Simulation summary

We ran HISS on Mo3W2Al (P4/mmm) and found that its volume is 15 Å3/atom. We ran r2SCAN meta-GGA on CdBr3 (C2) (remark: doubtful: it relaxed to a cell whose proportions differ from the given one's by over 8%) and found that its volume is 36 Å3/atom. We ran PET-MAD-S 1.6+D3(BJ) (machine-learned potential) on TiF2 (R3m, rhombohedral) and found that its volume is 12 Å3/atom. When TiF2 (Fm-3m) is measured, the volume is 11.42 Å³/atom (diffraction). When K5CuSbAs (R3m) is calculated with optPBE-vdW, the volume is 34 Å3/atom. When In4PAs2Sb (P-42m) is calculated with GGA-PBEsol, the volume is 29 Å3/atom. When Cd3ZnSeTe3 (Cm, monoclinic) is calculated with Stillinger-Weber (force field), the volume is 31 Å3/atom. When Cd2HgS2Se (Imm2, orthorhombic) is calculated with SCAN+rVV10, the volume is 26 Å3/atom. We ran PET-MAD-S 1.6+D3(BJ) (machine-learned potential) on Ba2NH (R3m, rhombohedral) and found that its volume is 23 Å3/atom. Experiment gives Ba2NH (R-3m) a volume of 23.97 Å³/atom (293 K, diffraction). We ran r2SCAN meta-GGA on LaNiGe (P4/nmm) and found that its volume is 21 Å3/atom. When Mg2SnPbS2Se2 (Cm, monoclinic) (+2% uniaxial strain along [001]) is calculated with GGA-PBEsol, the volume is 23 Å3/atom. When W2RuCuAl8 (P312, trigonal) is calculated with GGA-PBEsol, the volume is 15 Å3/atom. When SiGe (P-6m2, hexagonal) is calculated with GGA-PBEsol, the volume is 21 Å3/atom. We ran PET-OMAD-S (machine-learned potential) on TlSe-type KInS2 and found that its volume is 25 Å3/atom. Measurements on KInS2 (C2/c) find a volume of 27.91 Å³/atom (diffraction). When Rb3AgF4 (Immm, orthorhombic) is calculated with r2SCAN meta-GGA, the volume is 21 Å3/atom. When SrNiF6 (R-3m, rhombohedral) (at 8 GPa) is calculated with r2SCAN meta-GGA, the volume is 11 Å3/atom. In the lab, SrNiF6 (R-3m) at ambient pressure shows a volume of 12.02 Å³/atom (diffraction). We ran PET-OMat-S (machine-learned potential) on MgZnS2 (I-42d, tetragonal) and found that its volume is 22 Å3/atom. We ran GGA-PBEsol on GeO2 (C2/m, monoclinic) and found that its volume is 10 Å3/atom. As measured, GeO2 (P42/mnm) has a volume of 9.26 Å³/atom (diffraction). We ran HISS+SOC on BaTcN3 (Cmcm, orthorhombic) and found that its volume is 16 Å3/atom. When PdNiO2 (R-3m) (+0.5% biaxial strain in the (0001) plane) is calculated with r2SCAN meta-GGA, the volume is 11 Å3/atom. When HfZrPtS6 (Cm, monoclinic) is calculated with rVV10, the volume is 22 Å3/atom. We ran optB88-vdW on Cd2AsI (I-42d) (at 3 GPa) and found that its volume is 32 Å3/atom. We ran r2SCAN meta-GGA on Sn4P7N (R3, rhombohedral) and found that its volume is 20 Å3/atom. We ran Stillinger-Weber (force field) on HgZn4SSe4 (R3m, rhombohedral) (-1% biaxial strain in the (10-10) plane) and found that its volume is 23 Å3/atom. We ran optPBE-vdW on Ag4Si (Cmmm) and found that its volume is 19 Å3/atom. When CoNiB2 (Pmn2_1, orthorhombic) is calculated with optB86b-vdW, the volume is 8 Å3/atom. When chalcopyrite CuAlSe2 (I-42d) is calculated with PET-OMat-S (machine-learned potential), the volume is 22 Å3/atom. Experimentally, it has a volume of 21.54 Å³/atom (diffraction). When Sc2InAlN4 (Pm) is calculated with PBE0, the volume is 13 Å3/atom. We ran GGA-PBEsol on Pb2CdS2Se (P1) and found that its volume is 26 Å3/atom. When Ag3P11 (Cm, monoclinic) is calculated with AM05, the volume is 20 Å3/atom. In experiments on it, the volume is 20.31 Å³/atom (diffraction). We ran sX-LDA on CBiO3 (R-3m) and found that its volume is 13 Å3/atom. We ran GGA-PBEsol on Al3NPAs (Imm2, orthorhombic) (at 5 GPa) and found that its volume is 16 Å3/atom. We ran GGA-PBEsol on RhAg2Zn4 (I4/mmm) and found that its volume is 16 Å3/atom.